[r2SCAN meta-GGA] orthorhombic TiB (Pnma, no. 62): r2SCAN square-wire resistivity ρ (w = 8 nm, T = 300 K, any SOC correction included) = 14.7 μΩ-cm, r2SCAN Drude scattering time τ of electrons at 300 K, including any SOC correction = 15.5 fs, Ziman resistivity ρ_e-ph at T = 77 K (r²SCAN plus SOC correction, if any) = 0.73 μΩ-cm, Drude plasma frequency from r2SCAN, SOC-corrected where applicable = 4.48 eV, temperature coefficient of the phonon-limited resistivity at 300 K (r2SCAN, with any spin-orbit correction) = 0.467 % per K, r2SCAN electrical resistivity anisotropy ratio (max/min, including any SOC correction) = 2.56
[r2SCAN meta-GGA] cubic Ti₃MgN₄ (Pm3̄m, no. 221), spin-orbit: if heavy: r2SCAN square-wire resistivity ρ (w = 8 nm, T = 300 K, any SOC correction included) = 27.7 μΩ-cm
[r2SCAN meta-GGA] monoclinic CdPd₂Ca₂ (C2/c, no. 15): r2SCAN square-wire resistivity ρ (w = 8 nm, T = 300 K, any SOC correction included) = 35.9 μΩ-cm, r2SCAN Drude scattering time τ of electrons at 300 K, including any SOC correction = 17.6 fs, Ziman resistivity ρ_e-ph at T = 77 K (r²SCAN plus SOC correction, if any) = 3.13 μΩ-cm, Drude plasma frequency from r2SCAN, SOC-corrected where applicable = 4.16 eV, temperature coefficient of the phonon-limited resistivity at 300 K (r2SCAN, with any spin-orbit correction) = 0.349 % per K, r2SCAN electrical resistivity anisotropy ratio (max/min, including any SOC correction) = 1.61
[r2SCAN meta-GGA] tetragonal Zr₈N₅ (P4̄m2, no. 115): r2SCAN square-wire resistivity ρ (w = 8 nm, T = 300 K, any SOC correction included) = 50.7 μΩ-cm, r2SCAN Drude scattering time τ of electrons at 300 K, including any SOC correction = 8.8 fs, Ziman resistivity ρ_e-ph at T = 77 K (r²SCAN plus SOC correction, if any) = 5.98 μΩ-cm, Drude plasma frequency from r2SCAN, SOC-corrected where applicable = 3.16 eV, temperature coefficient of the phonon-limited resistivity at 300 K (r2SCAN, with any spin-orbit correction) = 0.421 % per K, r2SCAN electrical resistivity anisotropy ratio (max/min, including any SOC correction) = 1.91
[r2SCAN meta-GGA] CaCo2Si2 (I4/mmm): r2SCAN square-wire resistivity ρ (w = 8 nm, T = 300 K, any SOC correction included) = 21.2 μΩ-cm, r2SCAN Drude scattering time τ of electrons at 300 K, including any SOC correction = 25.0 fs, Ziman resistivity ρ_e-ph at T = 77 K (r²SCAN plus SOC correction, if any) = 1.06 μΩ-cm, Drude plasma frequency from r2SCAN, SOC-corrected where applicable = 4.12 eV, temperature coefficient of the phonon-limited resistivity at 300 K (r2SCAN, with any spin-orbit correction) = 0.406 % per K, resistivity anisotropy ρ_max/ρ_min = 1.68
[r2SCAN meta-GGA] tetragonal RuCoBaP₂ (I4̄m2, no. 119): r2SCAN square-wire resistivity ρ (w = 8 nm, T = 300 K, any SOC correction included) = 39.2 μΩ-cm, r2SCAN Drude scattering time τ of electrons at 300 K, including any SOC correction = 18.4 fs, Ziman resistivity ρ_e-ph at T = 77 K (r²SCAN plus SOC correction, if any) = 3.05 μΩ-cm, Drude plasma frequency from r2SCAN, SOC-corrected where applicable = 3.37 eV, temperature coefficient of the phonon-limited resistivity at 300 K (r2SCAN, with any spin-orbit correction) = 0.385 % per K, r2SCAN electrical resistivity anisotropy ratio (max/min, including any SOC correction) = 3.19
[r2SCAN meta-GGA] orthorhombic Pd₃Nb₁₃ (Amm2, no. 38): r2SCAN square-wire resistivity ρ (w = 8 nm, T = 300 K, any SOC correction included) = 50.5 μΩ-cm, r2SCAN Drude scattering time τ of electrons at 300 K, including any SOC correction = 7.2 fs, Ziman resistivity ρ_e-ph at T = 77 K (r²SCAN plus SOC correction, if any) = 6.43 μΩ-cm, Drude plasma frequency from r2SCAN, SOC-corrected where applicable = 4.05 eV, temperature coefficient of the phonon-limited resistivity at 300 K (r2SCAN, with any spin-orbit correction) = 0.362 % per K, resistivity anisotropy ρ_max/ρ_min = 1.16
[r2SCAN meta-GGA] cubic Zn₇Mo (Fm3̄m, no. 225): r2SCAN square-wire resistivity ρ (w = 8 nm, T = 300 K, any SOC correction included) = 41.4 μΩ-cm, electron momentum relaxation time at 300 K (Drude model) = 14.5 fs, Ziman resistivity ρ_e-ph at T = 77 K (r²SCAN plus SOC correction, if any) = 2.81 μΩ-cm, ħω_p (r²SCAN) = 4.42 eV, temperature coefficient of the phonon-limited resistivity at 300 K (r2SCAN, with any spin-orbit correction) = 0.359 % per K, r2SCAN electrical resistivity anisotropy ratio (max/min, including any SOC correction) = 1.00
[r2SCAN meta-GGA] Sc2O (Fd-3m), spin-orbit: if heavy: r2SCAN square-wire resistivity ρ (w = 8 nm, T = 300 K, any SOC correction included) = 96.3 μΩ-cm
[r2SCAN meta-GGA] YRhGa3Ge (Cmcm), spin-orbit: if heavy: r2SCAN square-wire resistivity ρ (w = 8 nm, T = 300 K, any SOC correction included) = 32.0 μΩ-cm
[r2SCAN meta-GGA] tetragonal V₈O (P4₂/mnm, no. 136): r2SCAN square-wire resistivity ρ (w = 8 nm, T = 300 K, any SOC correction included) = 30.5 μΩ-cm, r2SCAN Drude scattering time τ of electrons at 300 K, including any SOC correction = 9.4 fs, Ziman resistivity ρ_e-ph at T = 77 K (r²SCAN plus SOC correction, if any) = 3.73 μΩ-cm, Drude plasma frequency from r2SCAN, SOC-corrected where applicable = 3.59 eV, temperature coefficient of the phonon-limited resistivity at 300 K (r2SCAN, with any spin-orbit correction) = 0.397 % per K, r2SCAN electrical resistivity anisotropy ratio (max/min, including any SOC correction) = 2.44
[r2SCAN meta-GGA] tetragonal Cu₃SiS₄ (I4̄2m, no. 121): r2SCAN square-wire resistivity ρ (w = 8 nm, T = 300 K, any SOC correction included) = 82.1 μΩ-cm, r2SCAN Drude scattering time τ of electrons at 300 K, including any SOC correction = 12.2 fs, Ziman resistivity ρ_e-ph at T = 77 K (r²SCAN plus SOC correction, if any) = 8.71 μΩ-cm, Drude plasma frequency from r2SCAN, SOC-corrected where applicable = 2.61 eV, phonon-limited TCR at 300 K = 0.387 % per K, r2SCAN electrical resistivity anisotropy ratio (max/min, including any SOC correction) = 1.05
[r2SCAN meta-GGA] WC-type VN (P6̄m2, no. 187): r2SCAN square-wire resistivity ρ (w = 8 nm, T = 300 K, any SOC correction included) = 86.0 μΩ-cm, r2SCAN Drude scattering time τ of electrons at 300 K, including any SOC correction = 96.0 fs, Ziman resistivity ρ_e-ph at T = 77 K (r²SCAN plus SOC correction, if any) = 0.62 μΩ-cm, ħω_p (r²SCAN) = 1.61 eV, temperature coefficient of the phonon-limited resistivity at 300 K (r2SCAN, with any spin-orbit correction) = 0.579 % per K, r2SCAN electrical resistivity anisotropy ratio (max/min, including any SOC correction) = 1.10 [experimental value: VN (Fm-3m): plasma energy = 8.04 eV (film, 295 K, Drude-Lorentz fit to published optical spectra)]
[r2SCAN meta-GGA] Sc4AsS4 (I4/m): r2SCAN square-wire resistivity ρ (w = 8 nm, T = 300 K, any SOC correction included) = 57.9 μΩ-cm, r2SCAN Drude scattering time τ of electrons at 300 K, including any SOC correction = 15.6 fs, Ziman resistivity ρ_e-ph at T = 77 K (r²SCAN plus SOC correction, if any) = 3.61 μΩ-cm, Drude plasma frequency from r2SCAN, SOC-corrected where applicable = 2.92 eV, temperature coefficient of the phonon-limited resistivity at 300 K (r2SCAN, with any spin-orbit correction) = 0.394 % per K, resistivity anisotropy ρ_max/ρ_min = 1.13
[r2SCAN meta-GGA] rhombohedral Zr₃ScN₄ (R3̄m, no. 166), spin-orbit: if heavy: r2SCAN square-wire resistivity ρ (w = 8 nm, T = 300 K, any SOC correction included) = 25.6 μΩ-cm
[r2SCAN meta-GGA] tetragonal NbSiAs (P4/nmm, no. 129): r2SCAN square-wire resistivity ρ (w = 8 nm, T = 300 K, any SOC correction included) = 82.6 μΩ-cm, r2SCAN Drude scattering time τ of electrons at 300 K, including any SOC correction = 26.2 fs, Ziman resistivity ρ_e-ph at T = 77 K (r²SCAN plus SOC correction, if any) = 5.27 μΩ-cm, Drude plasma frequency from r2SCAN, SOC-corrected where applicable = 2.13 eV, temperature coefficient of the phonon-limited resistivity at 300 K (r2SCAN, with any spin-orbit correction) = 0.381 % per K, resistivity anisotropy ρ_max/ρ_min = 1.39
[r2SCAN meta-GGA] ScZnIn (P63mc): r2SCAN square-wire resistivity ρ (w = 8 nm, T = 300 K, any SOC correction included) = 43.3 μΩ-cm, r2SCAN Drude scattering time τ of electrons at 300 K, including any SOC correction = 49.1 fs, Ziman resistivity ρ_e-ph at T = 77 K (r²SCAN plus SOC correction, if any) = 2.70 μΩ-cm, Drude plasma frequency from r2SCAN, SOC-corrected where applicable = 2.39 eV, temperature coefficient of the phonon-limited resistivity at 300 K (r2SCAN, with any spin-orbit correction) = 0.362 % per K, r2SCAN electrical resistivity anisotropy ratio (max/min, including any SOC correction) = 3.20
[r2SCAN meta-GGA] hexagonal InY₃N₂ (P6₃/mmc, no. 194): r2SCAN square-wire resistivity ρ (w = 8 nm, T = 300 K, any SOC correction included) = 35.9 μΩ-cm, electron momentum relaxation time at 300 K (Drude model) = 9.2 fs, Ziman resistivity ρ_e-ph at T = 77 K (r²SCAN plus SOC correction, if any) = 6.90 μΩ-cm, ħω_p (r²SCAN) = 3.89 eV, temperature coefficient of the phonon-limited resistivity at 300 K (r2SCAN, with any spin-orbit correction) = 0.360 % per K, r2SCAN electrical resistivity anisotropy ratio (max/min, including any SOC correction) = 16.02
[r2SCAN meta-GGA] cubic Rh₃Sc (Pm3̄m, no. 221): r2SCAN square-wire resistivity ρ (w = 8 nm, T = 300 K, any SOC correction included) = 24.8 μΩ-cm, electron momentum relaxation time at 300 K (Drude model) = 9.7 fs, Ziman resistivity ρ_e-ph at T = 77 K (r²SCAN plus SOC correction, if any) = 2.12 μΩ-cm, ħω_p (r²SCAN) = 5.99 eV, temperature coefficient of the phonon-limited resistivity at 300 K (r2SCAN, with any spin-orbit correction) = 0.362 % per K, r2SCAN electrical resistivity anisotropy ratio (max/min, including any SOC correction) = 1.00
[r2SCAN meta-GGA] Co2Ga2Ge (P-3m1): r2SCAN square-wire resistivity ρ (w = 8 nm, T = 300 K, any SOC correction included) = 21.1 μΩ-cm, r2SCAN Drude scattering time τ of electrons at 300 K, including any SOC correction = 16.9 fs, Ziman resistivity ρ_e-ph at T = 77 K (r²SCAN plus SOC correction, if any) = 1.68 μΩ-cm, Drude plasma frequency from r2SCAN, SOC-corrected where applicable = 4.75 eV, temperature coefficient of the phonon-limited resistivity at 300 K (r2SCAN, with any spin-orbit correction) = 0.372 % per K, resistivity anisotropy ρ_max/ρ_min = 1.51
[r2SCAN meta-GGA] hexagonal Ni₃N (P6₃22, no. 182): r2SCAN square-wire resistivity ρ (w = 8 nm, T = 300 K, any SOC correction included) = 24.0 μΩ-cm, r2SCAN Drude scattering time τ of electrons at 300 K, including any SOC correction = 18.6 fs, Ziman resistivity ρ_e-ph at T = 77 K (r²SCAN plus SOC correction, if any) = 3.72 μΩ-cm, Drude plasma frequency from r2SCAN, SOC-corrected where applicable = 3.03 eV, phonon-limited TCR at 300 K = 0.393 % per K, r2SCAN electrical resistivity anisotropy ratio (max/min, including any SOC correction) = 2.51
[r2SCAN meta-GGA] orthorhombic Ti₃SiO (Cmcm, no. 63): r2SCAN square-wire resistivity ρ (w = 8 nm, T = 300 K, any SOC correction included) = 35.8 μΩ-cm, r2SCAN Drude scattering time τ of electrons at 300 K, including any SOC correction = 17.3 fs, Ziman resistivity ρ_e-ph at T = 77 K (r²SCAN plus SOC correction, if any) = 2.30 μΩ-cm, Drude plasma frequency from r2SCAN, SOC-corrected where applicable = 3.07 eV, temperature coefficient of the phonon-limited resistivity at 300 K (r2SCAN, with any spin-orbit correction) = 0.425 % per K, r2SCAN electrical resistivity anisotropy ratio (max/min, including any SOC correction) = 2.64
[r2SCAN meta-GGA] Ti3TcRh2 (P4/mmm): r2SCAN square-wire resistivity ρ (w = 8 nm, T = 300 K, any SOC correction included) = 31.7 μΩ-cm, r2SCAN Drude scattering time τ of electrons at 300 K, including any SOC correction = 10.4 fs, Ziman resistivity ρ_e-ph at T = 77 K (r²SCAN plus SOC correction, if any) = 3.87 μΩ-cm, Drude plasma frequency from r2SCAN, SOC-corrected where applicable = 4.30 eV, temperature coefficient of the phonon-limited resistivity at 300 K (r2SCAN, with any spin-orbit correction) = 0.365 % per K, r2SCAN electrical resistivity anisotropy ratio (max/min, including any SOC correction) = 1.76
[r2SCAN meta-GGA] cubic Al₁₂CdMg₁₆ (I4̄3m, no. 217): r2SCAN square-wire resistivity ρ (w = 8 nm, T = 300 K, any SOC correction included) = 38.8 μΩ-cm, r2SCAN Drude scattering time τ of electrons at 300 K, including any SOC correction = 14.3 fs, Ziman resistivity ρ_e-ph at T = 77 K (r²SCAN plus SOC correction, if any) = 2.08 μΩ-cm, Drude plasma frequency from r2SCAN, SOC-corrected where applicable = 4.63 eV, temperature coefficient of the phonon-limited resistivity at 300 K (r2SCAN, with any spin-orbit correction) = 0.379 % per K, r2SCAN electrical resistivity anisotropy ratio (max/min, including any SOC correction) = 1.00